DFT (PBEsol) predicts that CoPd in #166 ((0001) biaxial strain, ε_∥ = -2.25%, ε_⊥ = 0) (remark: not the ground state) has a magnetic moment of 0.00 μ_B/atom. When unstrained CoPd (phase not stated) is measured, the saturation moment per atom is 1.16 μB. DFT (PBEsol) gives SnPbAg2O4 in #164 (at 4 GPa) a D(E) averaged from about 0.2 eV below to about 0.2 eV above E_F of 0.311 states/eV per atom. HSE06@PBE gives MoSSe in P-3m1 (-3% biaxial strain in the (0001) plane) a calculated VBM–CBM gap of 1.12 eV. In experiments on MoSSe (P3m1), the optical gap is 1.78 eV (film, 1 layer, 0 K, photoluminescence of the neutral exciton). DFT (PBEsol) gives wurtzite CdS in P63mc (-0.8% uniaxial strain along [11-20]) a volume per atom of 24.8 Å³/atom. Measurements on unstrained CdS (P63mc) find a volume of 25.12 Å³/atom (diffraction). AM05 predicts that wurtzite gallium arsenide in #186 has a Debye temperature derived from elastic moduli of 330.4 K. As measured, GaAs (F-43m) has a Debye temperature of 344 K (0 K). rev-vdW-DF2 gives Mo2Sn2SSe7 in #156 (-0.8% biaxial strain parallel to (11-20)) an ε_⊥ (normal to the (11-20) plane) of 0.435 %. DFT-LDA predicts that MgCaS2 in #74 has a hole eff. mass (directional harmonic avg.) of 0.451 m₀. DFT (PBEsol) gives Li2MnF6 in P-3m1 (+2% biaxial strain in the (0001) plane, other dimensions held) (remark: doubtful) a hole eff. mass (directional harmonic avg.) of 5.668 m₀.